Compound  Space group  Case  Method  Remark  Result  observed
Zn₄AuPd₃(110) surface  P4/mmm, no. 123  10.2 Å slab  r2SCAN+SOC  -  work function Φ 4.6 eV  -
RhBa₃C₃N₃  P6₃/m, no. 176  substitutional boron impurity at the carbon site (BC), 1 of 12 replaced  PET-OMat-S (machine-learned potential)  -  substitution energy -0.4 eV  -
Al₈Cu₂Co(001) surface  C2/m, no. 12  5.0 Å slab  HSE  doubtful: it includes the strain energy of another functional's geometry  surface energy γ 1.1 J m⁻²  -
Ni₂MnS₆  C2/m, no. 12  isolated sheet, 2L  HSE  -  calculated VBM–CBM gap 0.6 eV  -
Mg2GeO4  Fd-3m  Sr substituting for Mg, 1 in 8  r2SCAN+D3(BJ)  -  substitution energy 2.2 eV  -
Cd3Hg3S5Te  Cm  neutral Te-on-S antisite (site 3 of 3), 36-atom cell  HSE  -  calculated largest energy gap near the Fermi level 1.127 eV; calculated energy of the lowest unoccupied state relative to the highest occupied state 1.127 eV  -
rocksalt indium nitride  Fm3̄m, no. 225  substitutional palladium impurity at the indium site (PdIn), with 6.25% palladium  GGA-PBEsol  -  density of states within about 0.4 eV of the Fermi energy 0.171 states/eV per atom  -
V₅B₂P  I4/mcm, no. 140  neutral antisite phosphorus on the vanadium sublattice (P(V)) (14-fold site), 32-atom host supercell  GGA-PBEsol  -  density of states within about 0.4 eV of the Fermi energy 0.460 states/eV per atom  -
Zn₂Ni₃Ba  P6/mmm, no. 191  -  r2SCAN+rVV10  -  enthalpy of formation -0.1 eV per atom  -
Mo₂Nb₂O₁₁  R3̄m, no. 166  isolated sheet, 2L  GGA-PBEsol  -  electron affinity (EA) 6.5 eV  -
NbHf₂Ge₂  P4/mbm, no. 127  -  DFT-LDA  -  density of states within about 0.4 eV of the Fermi energy 0.503 states/eV per atom  -
Sc5Ni2Sn  Fmmm  neutral Sc vacancy (3-fold site), 32-atom cell  r²SCAN  -  density of states within about 0.4 eV of the Fermi energy 0.985 states/eV per atom  -
Ag₅Zr(110) surface  P4/mmm, no. 123  6.2 Å slab  DFT-LDA  doubtful: it includes the strain energy of another functional's geometry  surface energy γ 1.6 J m⁻²  -
Sr2MgSn  Fm-3m  (110) surface, 11.3 Å film  HSE  doubtful: it includes the strain energy of another functional's geometry  surface energy γ 0.6 J m⁻²  -
SnAu₂SrSe₄(010) surface  I222, no. 23  11.8 Å slab  HSE  -  calculated VBM–CBM gap 1.5 eV  -
Pt₃PdTe₃Se₅  R3, no. 146  -  r²SCAN  -  enthalpy of formation -0.3 eV per atom  -
Nb₇Ta₂(010) surface  C2/m, no. 12  9.3 Å slab  HSE  -  calculated VBM–CBM gap 0.0 eV  -
RuV₇  Im3̄m, no. 229  neutral antisite vanadium on the ruthenium sublattice, 32-atom cell, Ru-rich growth conditions  GGA-PBEsol  -  ΔEf 1.3 eV  -
Co₃FeSc₄  -  thin film exposing the (100) face, roughly 9 Å in thickness, a {110} face of the cubic parent, outermost cobalt substituted with ruthenium  HSE  -  net magnetic moment μ 0.3 μB/atom  -
PtRh₃  I4/mmm, no. 139  -  GGA-PBEsol  -  average volume per atom 14 Å^3/atom  -
H3OBr  -  neutral O vacancy in a sheet, 35-atom cell  GGA-PBEsol  doubtful  electron affinity (EA) 2.2 eV  -
Rh3Cu  I4/mmm  (100) surface, 5.6 Å film  r²SCAN  doubtful  density of states within about 0.2 eV of the Fermi energy 1.571 states/eV per atom  -
PtZnIn  -  (110) film, about 11 Å thick  GGA-PBEsol  -  work function Φ 4.4 eV  -
Cd₃ZnPt₂Pd₆  I4mm, no. 107  -  r²SCAN  -  density of states within about 0.4 eV of the Fermi energy 0.681 states/eV per atom; G_Hill 51.28 GPa; Young's modulus (Voigt–Reuss–Hill average) 139.0 GPa; νH 0.355; longitudinal sound velocity vl (polycrystalline) 4.258 km s⁻¹; shear sound speed (polycrystalline) 2.019 km s⁻¹  -
Ga₄InAs₅(010) surface  Cm, no. 8  4.1 Å slab  BEEF-vdW  doubtful: it includes the strain energy of another functional's geometry  surface energy γ 0.4 J m⁻²  -
CuAuZr(100) surface  I4mm, no. 107  5.1 Å slab  r²SCAN  -  work function Φ 4.1 eV  -
V₂TiHfO₈  Cmmm, no. 65  -  r2SCAN+rVV10  doubtful: it includes the strain energy of another functional's geometry  enthalpy of formation -3.1 eV per atom  -
Ta2MnFe  P4/mmm  (110) surface, 8.6 Å film  GGA-PBEsol  -  density of states within about 0.2 eV of the Fermi energy 0.855 states/eV per atom; degree of spin polarisation around EF -1.64 %; largest local magnetic moment (spin contribution) 0.131 μ_B  -
Zn2CdHg2Se2Te3  Cm  -  HSE  -  mean separation ⟨d⟩ between cadmium and its 4 closest neighbors 2.779 Å; mean separation ⟨d⟩ between zinc and its 4 closest neighbors 2.620 Å  -
Rb2ZrCl4Br2  I4/m  -  HSE  -  calculated largest energy gap near the Fermi level 4.471 eV; calculated energy of the lowest unoccupied state relative to the highest occupied state 4.471 eV  Rb2ZrCl4Br2 (alloy, Fm-3m): optical gap 3.78 eV (optical band gap)
Heusler FeCo₂Si  -  substitutional germanium impurity at the silicon site (GeSi), 1 of 8 replaced  HSE  doubtful: it includes the strain energy of another functional's geometry  substitution energy 0.8 eV  -
W₅Nb₂C₇  P6̄m2, no. 187  substitutional nitrogen impurity at the carbon site (NC) (site 2 of 4), with 14.3% nitrogen  rev-vdW-DF2  -  density of states within about 0.4 eV of the Fermi energy 0.273 states/eV per atom  -